| Formula | Space group | Case | Method | Remark | Volume [Å³/atom] | lab value |
|---|---|---|---|---|---|---|
| tetragonal Au2PdSn | I-4m2, #119 | - | r²SCAN | - | 17.8 | - |
| tetragonal Ag2CuTaTe4 | P-42m, #111 | P = 1.5 GPa | SevenNet-l3i5 (machine-learned potential) | - | 30.0 | - |
| cubic PdIn2 | Fm-3m, #225 | - | MS2 | - | 21.4 | - |
| tetragonal La5Ag | P4/mmm, #123 | - | vdW-DF-cx | - | 31.2 | - |
| orthorhombic Pd3Cu5 | Cmmm, #65 | uniaxial strain ∥ [001]: +0.8% | GGA-PBEsol | - | 12.7 | - |
| hexagonal MoRu3Co2 | P-6m2, #187 | - | AM05 | - | 12.6 | - |
| Sn7Se5Te2 | R-3m | - | GGA-PBEsol | - | 27.6 | - |
| SrCaLa2Rh | P4/mmm | - | HSE | - | 38.1 | - |
| HgZn4Te5 | P3m1 | - | LDA | - | 28.6 | - |
| Sc3Ru2Al | P4/mmm | - | HSE | - | 17.4 | - |
| monoclinic CaGaH5 | P2_1, #4 | - | r²SCAN | - | 10.6 | - |
| tetragonal Ti4RhCu3 | P4mm, #99 | - | LDA | - | 13.6 | - |
| Hg3Cu | Pm-3m | - | MS0 | - | 19.1 | - |
| rhombohedral Nb3MoS8 | R3m, #160 | - | rVV10 | - | 19.6 | - |
| Mn4Fe | I4/m | at 6 GPa | r²SCAN | doubtful: it relaxed to a cell whose proportions differ from the given one's by over 8% | 10.7 | - |
| TiMnIrSn | F-43m | - | PET-OMat-S (machine-learned potential) | - | 15.1 | - |
| rhombohedral ordered Mg0.6Zn0.4O | R-3m, #166 | - | WC | - | 9.6 | - |
| tetragonal CsZn4BiAs2 | P4/mmm, #123 | P = 1 GPa | optB88-vdW | - | 25.1 | - |
| GaIn4BAs6 | Cm | - | r²SCAN+D3(BJ) | - | 24.4 | - |
| tetragonal AgBS2 | I-42d, #122 | - | rMS-RPBEl | - | 16.3 | - |
| In2AlP3 | P-3m1 | -3% biaxial strain in the (0001) plane | vdW-DF3-opt2 | - | 18.8 | - |
| tetragonal Hf4Al | I4/m, #87 | - | optB88-vdW | - | 20.8 | - |
| cubic Be3ZnSe4 | P-43m, #215 | +1% biaxial strain parallel to (110) | GGA-PBEsol | - | 18.5 | - |
| magnesium metasilicate post-perovskite | Cmcm, #63 | - | MS0 | - | 8.1 | MgSiO3 (Pbca): volume = 10.39 Å³/atom (diffraction) |